Computed values

Ru3TiSc2 (P-3m1, no. 164) was studied in DFT (PBE) (remark: doubtful), where its electronic density of states near the Fermi level (within about 0.4 eV) equals 0.628 states/eV per atom.
W substituting for Mo in NbMoSe4 (P-6m2) (1 in 4) was studied in rev-vdW-DF2, where its electronic density of states near the Fermi level (within about 0.4 eV) equals 0.406 states/eV per atom.
The neutral carbon interstitial (C_i) in SrCa3 (Pm-3m, no. 221) (32-atom supercell) was studied in DFT (PBEsol), where its electronic density of states near the Fermi level (within about 0.4 eV) equals 1.169 states/eV per atom.
WMoTi6C2N2 (C2, no. 5) was studied in DFT (r2SCAN), where its electronic density of states near the Fermi level (within about 0.4 eV) equals 0.464 states/eV per atom and its mixing enthalpy with respect to Imm2 Ti3WCN and Imm2 Ti3MoCN equals -0.434 meV atom⁻¹.
Within DFT (PBE), PtBaSb3 (Fmm2, no. 42) is found to have an electronic density of states near the Fermi level (within about 0.4 eV) of 0.489 states/eV per atom.
Within DFT (PBE), substitutional selenium on the sulfur site (Se_S) (site 2 of 3) in NbWS3Te (P3m1, no. 156) (1 in every 12 substituted) (remark: doubtful) is found to have an electronic density of states near the Fermi level (within about 0.4 eV) of 0.513 states/eV per atom.
PtIrSi2 (Pmn2_1, no. 31) was studied in DFT (PBE), where its electronic density of states near the Fermi level (within about 0.4 eV) equals 0.146 states/eV per atom.
Substitutional niobium on the tantalum site (Nb_Ta) in RuTa (R-3m, no. 166) (1 in every 16 substituted) was studied in DFT (PBE), where its electronic density of states near the Fermi level (within about 0.4 eV) equals 1.098 states/eV per atom.
Within DFT (r2SCAN), substitutional bismuth on the tin site (Bi_Sn) (site 2 of 2) in Sn2Zn3Ag3 (Pmm2, no. 25) (1 in every 8 substituted) is found to have an electronic density of states near the Fermi level (within about 0.4 eV) of 0.277 states/eV per atom.
Substitutional tin on the gallium site (Sn_Ga) in GaInTe2 (R-3m, no. 166) (1 in every 7 substituted) was studied in DFT (PBEsol), where its electronic density of states near the Fermi level (within about 0.4 eV) equals 0.427 states/eV per atom.
MoNb2TiN4 (P-3m1, no. 164) was studied in DFT (PBE), where its electronic density of states near the Fermi level (within about 0.4 eV) equals 0.383 states/eV per atom.
Within r2SCAN+rVV10, WSTe (Pm, no. 6) is found to have an electronic density of states near the Fermi level (within about 0.4 eV) of 0.256 states/eV per atom.
Within DFT (PBE), the neutral cobalt self-interstitial (Co_i) in NiCoSi4 (Pmmn, no. 59) (24-atom supercell) is found to have an electronic density of states near the Fermi level (within about 0.4 eV) of 0.230 states/eV per atom.
C substituting for N (next to 6 W) in TaW2Mo2N5 (P-6m2) (5% C) was studied in DFT (PBE), where its electronic density of states near the Fermi level (within about 0.4 eV) equals 0.486 states/eV per atom.
Within DFT-LDA, Zr substituting for Ca in LiCaCu4 (Cmmm) (under +0.5% of biaxial strain in the (100) plane ({11-20} on the underlying hexagonal axes), 16.7% Zr) is found to have an electronic density of states near the Fermi level (within about 0.4 eV) of 0.451 states/eV per atom.
Within DFT (PBEsol), TiGa3O6 (R3) (remark: doubtful) is found to have an electronic density of states near the Fermi level (within about 0.4 eV) of 0.327 states/eV per atom and a spin polarization near the Fermi level of 88.38 %.
Within DFT (PBEsol), a neutral Hf vacancy in C15 HfW2 (Fd-3m) (24-atom cell) is found to have an electronic density of states near the Fermi level (within about 0.4 eV) of 0.700 states/eV per atom.
Within DFT (PBEsol), NiCu3 (Pm-3m, no. 221) (remark: doubtful) is found to have an electronic density of states near the Fermi level (within about 0.4 eV) of 0.570 states/eV per atom.
Within r2SCAN+SOC, GeSiN2 (I-42d, no. 122) is found to have an electronic density of states near the Fermi level (within about 0.4 eV) of 0.089 states/eV per atom.
Within DFT-LDA, a neutral missing molybdenum atom (V_Mo) in cubic MoBaO3 (35-atom supercell) is found to have an electronic density of states near the Fermi level (within about 0.4 eV) of 0.346 states/eV per atom.
Substitutional copper on the gallium site (Cu_Ga) in Ga2Li3 (R-3m, no. 166) (1 in every 14 substituted) was studied in DFT (PBE), where its electronic density of states near the Fermi level (within about 0.4 eV) equals 0.205 states/eV per atom.
Substitutional silver on the copper site (Ag_Cu) in Cr2CuSe4 (I4_1/amd, no. 141) (1 in every 4 substituted) was studied in MS2, where its electronic density of states near the Fermi level (within about 0.4 eV) equals 0.318 states/eV per atom, its spin polarization near the Fermi level equals 45.53 %, its total spin magnetic moment of the cell equals 21.48 Bohr magnetons and its maximum site-projected spin moment equals 2.882 Bohr magnetons.
Experimentally, CrPdO2 (R-3m) has an ordered moment of 2.2 μB (for Cr, at 2 K, by neutron diffraction, on a single crystal). Within DFT (r2SCAN), CrPdO2 (C2/m, no. 12) is found to have an electronic density of states near the Fermi level (within about 0.4 eV) of 0.150 states/eV per atom and a maximum site-projected spin moment of 2.248 Bohr magnetons.
Within DFT (PBE), substitutional scandium on the hafnium site (Sc_Hf) (site 2 of 3) in TiHf2C3 (P2/m, no. 10) (doped with 25% scandium) is found to have an electronic density of states near the Fermi level (within about 0.4 eV) of 0.222 states/eV per atom.
A neutral missing sulfur atom (V_S) in MoNbSSe3 (P3m1, no. 156) (24-atom supercell) was studied in DFT-LDA (remark: doubtful: the average over energy may be far from the value at the Fermi level itself, and can even change the other way), where its electronic density of states near the Fermi level (within about 0.4 eV) equals 0.295 states/eV per atom.
PtPd3Sr2 (R-3m, no. 166) was studied in r2SCAN+rVV10, where its electronic density of states near the Fermi level (within about 0.4 eV) equals 0.441 states/eV per atom.
Within DFT (PBEsol), substitutional tin on the gallium site (Sn_Ga) in GaInAsSb (R3m, no. 160) (1 in every 7 substituted) is found to have an electronic density of states near the Fermi level (within about 0.4 eV) of 0.157 states/eV per atom.
Within optB86b-vdW, BiIn7Au4 (Amm2, no. 38) is found to have an electronic density of states near the Fermi level (within about 0.4 eV) of 0.354 states/eV per atom.
Within GFN1-xTB (tight binding), substitutional arsenic on the germanium site (As_Ge) (site 2 of 2) in CGe2Si5 (R3m, no. 160) (1 in every 8 substituted) is found to have an electronic density of states near the Fermi level (within about 0.4 eV) of 0.170 states/eV per atom.
Mo (Im-3m, no. 229) was studied in LAK, where its electronic density of states near the Fermi level (within about 0.4 eV) equals 0.562 states/eV per atom.
Measurements on Fe (bcc) find a Young's modulus of 205 GPa (polycrystal, random grain orientation). Measurements on Fe (α, Im-3m) find a shear modulus of 82 GPa (293 K). Within DFT (PBEsol), Fe (Fm-3m, no. 225) (remark: doubtful) is found to have an electronic density of states near the Fermi level (within about 0.4 eV) of 1.643 states/eV per atom, a VRH shear modulus G of 190.5 GPa, a VRH-averaged elastic modulus E of 476.7 GPa, a single-crystal elastic constant C11 of 473.9 GPa, a single-crystal elastic constant C12 of 241.5 GPa and a single-crystal elastic constant C44 of 265.4 GPa.
Bi substituting for Mo in TiMoN (I41md) (25% Bi) was studied in DFT-LDA, where its electronic density of states near the Fermi level (within about 0.4 eV) equals 0.680 states/eV per atom.